Simulation summary

formula & symmetry & functional & bulk modulus [GPa] & lab value \\
\hline
indium antimonide (InSb) & P4/mmm & r2SCAN meta-GGA & 51 & InSb (zincblende, F-43m): bulk modulus 46 GPa \\
Na2O & Fm-3m & DFT (PBEsol) & 49 & bulk modulus 55.6 GPa (synchrotron powder X-ray diffraction in a diamond anvil cell) \\
Ir1 Mo2 O8 Ti1 & P2/m & MACE-MPA-0 (machine-learned potential) & 203 & - \\
Fe1 S1 Te1 & Pmn2$_1$ & DFT (PBEsol) & 133 & - \\
S4 Sn1 Zr1 & P2/m & PET-OMat-S+D3(BJ) (machine-learned potential) & 40 & - \\
Sc3InO6 & R3 & MACE-MPA-0 (machine-learned potential) & 164 & - \\
Ga3Al2InN6 & P31m & r²SCAN+rVV10 & 194 & - \\
MgIn2Sn & Cmmm & r2SCAN meta-GGA & 46 & - \\
Cr1 O12 Re1 W2 & I4/mmm & DFT (PBE) & 216 & - \\
strontium magnesium tungstate (Sr$_2$MgWO$_6$) & Fm-3m & DFT (PBE) & 131 & - \\
SnC3Si20 & P3m1 & MACE-MPA-0 (machine-learned potential) & 80 & - \\
K1 La1 O6 Ti2 & Fm-3m & PBE+U & 176 & - \\
Cs2MgTiBr6 & P-3m1 & PET-OMat-S (machine-learned potential) & 12 & - \\
Hg4ZnTe5 & Imm2 & Stillinger-Weber (force field) & 44 & - \\
rock-salt ScN & Fm-3m & DFT-LDA & 220 & bulk modulus 221 GPa (powder, synchrotron XRD in a diamond anvil cell to 53.9 GPa) \\
As1 Cs8 I4 Mg4 Sb3 & P1 & PET-OMAD-S (machine-learned potential) & 12 & - \\
Li2TaNbO6 & R3 & MACE-MPA-0+D3(BJ) (machine-learned potential) & 119 & - \\
Co1 Cu1 & P2/m & PET-OMat-S (machine-learned potential) & 169 & - \\
Ba1 O6 Sn1 Sr1 Ti1 & Pmm2 & DFT-LDA & 164 & - \\
Hf3C2N & I4/mmm & PET-OMat-S (machine-learned potential) & 245 & - \\
aluminum nitride (AlN) & - & MACE-MPA-0 (machine-learned potential) & 176 & bulk modulus 210 GPa (wurtzite, 300 K, adiabatic, derived from single-crystal stiffnesses) \\
Hg4SeS3 & Pmm2 & PET-OMat-S (machine-learned potential) & 47 & - \\
Hf4 Se10 Zr1 & P-3m1 & PET-OMat-S+D3(BJ) (machine-learned potential) & 40 & - \\
Ga2AlBN2P2 & Pm & DFT (PBEsol) & 135 & - \\
Al1 N3 Sc2 & Immm & r2SCAN meta-GGA & 225 & - \\
Ge1 Mg4 O12 Si1 Ti2 & R3 & DFT (PBE) & 168 & - \\
Mo2 Nb1 Re1 S8 & Pm & PET-MAD-S 1.6+D3(BJ) (machine-learned potential) & 54 & - \\
Al1 Cr3 S8 Zn2 & R-3m & PET-OMat-S (machine-learned potential) & 86 & - \\
Ge5 Si7 & P3m1 & MACE-MPA-0 (machine-learned potential) & 82 & - \\
PtNi4 & C2/m & MACE-MPA-0 (machine-learned potential) & 216 & - \\
Se2 Sn1 Te2 W1 & P-1 & PET-OMAD-S (machine-learned potential) & 27 & - \\
CuAu-ordered AgInSe2 & P-4m2 & DFT (PBEsol) & 54 & AgInSe2 (chalcopyrite, I-42d): bulk modulus 42 GPa \\